Simulation summary

When the (100) surface of GaSbP2 (Ima2) (9.6 Å film) is calculated with PET-OMat-S (machine-learned potential), the E_surf is 0.61 J m⁻².

We ran PBE on the alpha-CdSO₄(100) surface (9.9 Å thin film) and found that its EA is 4.84 eV.

When Bᵢ (q = 0) in NiAs-type NiTe (32-atom simulation cell, +0.5% equibiaxial strain parallel to (0001)) is calculated with r2SCAN, the near-Fermi-level density of states (DOS, window half-width ≈ 0.4 eV) is 0.593 states/eV per atom.

When a neutral Ar interstitial in Al4N3P (P-43m) (64-atom cell, from the pure elements) is calculated with PBEsol (remark: doubtful: the cells may differ in a second way, such as a distortion that only some of them made, so their differences needn't come from the stated change), the defect formation energy is -0.04 eV.

We ran PBE on Al_{Zn} in ZnCa₂GeSi₂ (Pmm2, no. 25) (sublattice concentration 1/4) and found that its near-Fermi-level density of states (DOS, window half-width ≈ 0.4 eV) is 0.366 states/eV per atom.

When Ga_{In} (q = 0) in Al₂GaInN₄ (P4̄2m, no. 111) (32-atom simulation cell) is calculated with r2SCAN, the avg. 1NN radial relaxation around the defect (+ outward, − inward) is -0.147 angstrom and the displacement d_max of the most displaced host atom is 0.147 angstrom.

When ordered Ge₀.₅Si₀.₅O₂ (Pmn2₁, no. 31) is calculated with HSE06@PBE, the calculated band-gap energy is 4.72 eV.

We ran PBEsol on GaAlInSc₂N₅ (C2/m, no. 12) and found that its average distance d_avg from Al to the 6 nearest atoms is 2.107 angstrom and its average distance d_avg from Ga to the 6 nearest atoms is 2.144 angstrom.

We ran LDA on the alpha-Ti(112̄0) surface (P6₃/mmc, no. 194) (4.3 Å thin film) and found that its calculated band-gap energy is 0.00 eV. Experiment gives bulk Ti (P63/mmc) a band gap of 0 eV (a metal, no gap).

When NbPS (Immm, no. 71) is calculated with PBEsol, the a-axis lattice constant is 3.389 angstrom, the unit-cell edge length b is 4.685 angstrom, the c is 11.90 angstrom, the density is 5.480 g/cm3, the average nearest-neighbor distance is 2.447 angstrom and the minimum interatomic distance is 2.221 angstrom. As measured, it has a = 3.438, b = 4.725, c = 11.88 Å (diffraction, on the paper's own axes) and a density of 5.29 g/cm³ (powder).

We ran r2SCAN on V_{Ti} (q = 0) in Ga₃Ti (Pm3̄m, no. 221) (32-atom simulation cell) and found that its avg. 1NN radial relaxation around the defect (+ outward, − inward) is -0.077 angstrom and its displacement d_max of the most displaced host atom is 0.077 angstrom.

When Ga_{Ge} (site 1 of 2) in ScGe₂SbTe₅ (P3m1, no. 156) (sublattice concentration 1/8) is calculated with rVV10, the substitution energy is -0.14 eV.

We ran PBEsol on a sheet of PtZrSe₂Te₂ (Pm, no. 6) (layer count 1) and found that its EA is 4.37 eV.

When IrCoGeSi (P21) is calculated with SevenNet-l3i5 (machine-learned potential), the formation energy is -0.42 eV/atom.

We ran SevenNet-l3i5 (machine-learned potential) on V_{Ta} (q = 0) in TaTiC₂ (Pmm2, no. 25) (32-atom supercell, referenced to the pure elements) and found that its defect formation energy is 4.39 eV.

When CoNiAl2 (P4/mmm) is calculated with PBE, the a-axis lattice constant is 2.891 angstrom and the c is 5.700 angstrom.

We ran PBEsol on the TiAg₂BaSe₄(010) surface (I222, no. 23) (3.7 Å thin film) and found that its average nearest-neighbor distance is 2.536 angstrom, its film thickness t from the outermost nuclear positions is 2.761 angstrom and its minimum interatomic distance is 2.421 angstrom.

We ran SCAN on a sheet of WSSe (R3m, no. 160) (layer count 1) (remark: doubtful) and found that its EA is 3.37 eV.

When B_{Si} in TaSiC₂ (R3m, no. 160) (sublattice concentration 1/7) is calculated with MACE-MPA-0 (machine-learned potential), the substitution energy is 1.97 eV.

When ScTaS6 (Pm) is calculated with r2SCAN+D3(BJ), the mean interlayer spacing ⟨d⟩ is 8.909 angstrom.

When the CsI₃(001) surface (Pnma, no. 62) (10.5 Å thin film) is calculated with PBE, the ionization potential is 6.02 eV.

When the ordered Mg₀.₂Zn₀.₈S(100) surface (I4̄, no. 82) (4.3 Å thin film) is calculated with PBEsol, the ionization potential is 6.37 eV.

When V_{Mo} (q = 0) in MoTiN₂ (P3̄m1, no. 164) (36-atom supercell, referenced to the pure elements) is calculated with PBEsol, the defect formation energy is 2.73 eV.

When the 4H-Cu(0001) surface (P6₃/mmc, no. 194) (6.2 Å thin film) is calculated with PW91, the work function is 4.79 eV. Experimentally, Cu (phase not stated) has a work function of 4.65 eV (clean surface in vacuum).